Simulation summary

With hybrid DFT (HSE06), we obtain for a sheet of PbO (+6% uniaxial strain in its plane, at right angles to a shortest lattice vector, other dimensions held) an electron affinity of 1.93 eV.
With rigid-ion Morse (force field), we obtain for orthorhombic Ca2ZrSnO6 (Pmm2, No. 25) a lowest optical phonon at the zone centre (negative if imaginary) of 61.16 cm⁻¹.
With DFT-PBE, we obtain for MnP-type palladium monogermanide (+1% [100] uniaxial strain) a lattice constant a of 5.893 Å, a lattice constant b of 3.551 Å, a lattice constant c of 6.335 Å, a density of 8.971 g/cm³, a mean distance to the nearest neighbour of 2.523 Å and a shortest distance from Ge to its first shell of neighbours of 2.523 Å. In experiments on PdGe (Pnma), a = 5.8, b = 3.5 Å (powder, X-ray diffraction, on the paper's own axes).
Calculations on tetragonal La2S2Te (I4/mmm, No. 139) with DFT-PBEsol yield a volume of 29.0 Å³ per atom.
Calculations on GeSi5N8 (Pm) (+1.12% shear strain between [001] and [010]) with DFT-PBEsol yield a hole mass (harmonic mean over directions) of 1.028 m_e.
Calculations on rhombohedral CsPt2S3 (R-3m, No. 166) with DFT-PBEsol yield a formation energy of -0.74 eV per atom.
With DFT-PBE, we obtain for NbP (P-6m2) a transverse speed of sound in a polycrystal of 4.206 km/s and an elastic Debye temperature of 551.4 K.
Calculations on Ga5P2As3 (Imm2) (+2% uniaxial strain along [010], other dimensions held) with PET-OMAD-S (machine-learned potential) yield an energy relative to the unstrained cell of 3.427 meV/atom and a uniaxial stress, positive in tension of 2.512 GPa.